Mo3WS4Se4 (space group Cm, monoclinic) by HSE06@PBE => calculated widest gap near the Fermi level 1.262 eV, calculated gap between filled and empty levels 1.262 eV
MoW2N3 (space group P-6m2, hexagonal), (11-20) slab, 4.3 Å thick by DFT (PBEsol) => work function 4.38 eV
CuYOTe (space group P3m1, trigonal), (11-20) slab, 8.0 Å thick by PBE+U => ionization energy 4.38 eV
CuAu-ordered In0.5Ga0.5Sb (space group P-4m2, tetragonal), Ru incorporated on the Ga sublattice (RuGa), 1 in every 8 substituted by DFT (PBE) => substitution energy 1.82 eV
ordered Sn0.5Ge0.5Te (space group Cm, monoclinic), In incorporated on the Sn sublattice (InSn), 1 in every 9 substituted by AM05 (remark: doubtful: it includes the strain energy of another functional's geometry) => substitution energy 0.12 eV
Sr2N (space group R-3m), (11-20) surface, 7.6 Å film by PET-MAD-S 1.6 (machine-learned potential) => surface energy 0.56 J/m2
GeSSe (space group P2/m, monoclinic), nanosheet, N = 2 layers by PBE+D3(BJ) => mean distance to the nearest neighbour 2.472 Å, height between the outermost atoms 8.952 Å, mean spacing of the layers 5.871 Å
ordered Ga0.8Al0.2P (space group R3m, rhombohedral), (11-20) slab, 5.8 Å thick by DFT (r2SCAN) => calculated band gap 0.73 eV
Cu2Co (space group I4/mmm, tetragonal), (001) slab, 5.6 Å thick by DFT (PBE) => net magnetic moment 0.55 μB/atom
GeTiO3 (space group R-3), sheet, 2 layers by rev-vdW-DF2 => mean distance to the nearest neighbour 1.927 Å, height between the outermost atoms 10.68 Å, mean spacing of the layers 6.568 Å
MoAl2W3N6 (space group Cm, monoclinic) by DFT (PBE) => density of states within about 0.4 eV of the Fermi level 0.270 states/eV per atom
GeSiCSn (space group R3m, rhombohedral), neutral antisite Sn on the Ge sublattice (SnGe), -2% biaxial strain in the (0001) plane of the ordered structure, 28-atom supercell by DFT (PBE) => mean outward shift of the defect site's first shell of neighbours 0.107 Å, largest shift of a host atom 0.135 Å
HfGeO4 (space group Cmmm, orthorhombic), (100) slab, 16.5 Å thick by DFT (r2SCAN) => ionization energy 8.13 eV
Al3Sb2P (space group Cmc2_1, orthorhombic), (110) slab, 12.5 Å thick by DFT (PBE) => electron affinity 3.89 eV
Co2Sr2O5 (space group P4/mmm, tetragonal), neutral missing Sr atom (VSr), 36 atoms per supercell by DFT (PBE) => net spin moment of the cell 23.2 μB, largest spin moment on one atom 2.240 μB
ordered Hf0.5Zr0.5O2 (space group I4_1/a, tetragonal), (110) slab, 3.6 Å thick by DFT (PBE) => electron affinity 2.42 eV
ZnCl2 (space group P4_2/nmc, tetragonal) by PBE+D3(BJ) => volume 23.8 Å³/atom; vs lab value: ZnCl2 (P21/c): volume 25.10 Å³/atom (diffraction)
Al4C2Si (space group R-3m, rhombohedral), (11-20) slab, 7.1 Å thick by DFT (PBE) => surface energy 1.11 J/m2
hcp Co (space group P63/mmc), (0001) surface, 6.0 Å film by DFT (PBE) => work function 4.97 eV; vs lab value: work function 5.2 eV (single crystal, (0001) face, angle-resolved photoemission)
ordered Sc0.8Al0.2N (space group Immm, orthorhombic), (010) slab, 4.4 Å thick by DFT (PBE) (remark: doubtful: it includes the strain energy of another functional's geometry) => surface energy 1.03 J/m2
ordered Si0.5Sn0.5 (space group P3m1, trigonal), Mg incorporated on the Si sublattice (MgSi) (site 1 of 6), 16.7% Mg substitution by DFT (r2SCAN) => density of states within about 0.4 eV of the Fermi level 0.199 states/eV per atom
In2CS (space group P3m1, trigonal), Ti incorporated on the In sublattice (TiIn) (4-fold site), +1% biaxial strain in the (0001) plane (indexed on the ordered cell), 1 in 18 by DFT (PBEsol) (remark: doubtful) => net spin moment of the cell 0.926 μB
W4InScCu2O16 (space group C2, monoclinic) by DFT (PBE) (remark: doubtful: it includes the strain energy of another functional's geometry) => formation energy -1.99 eV/atom
TaLaN2O (space group Fmmm, orthorhombic), (110) slab, 5.6 Å thick by WC (remark: doubtful: it includes the strain energy of another functional's geometry) => surface energy 1.36 J/m2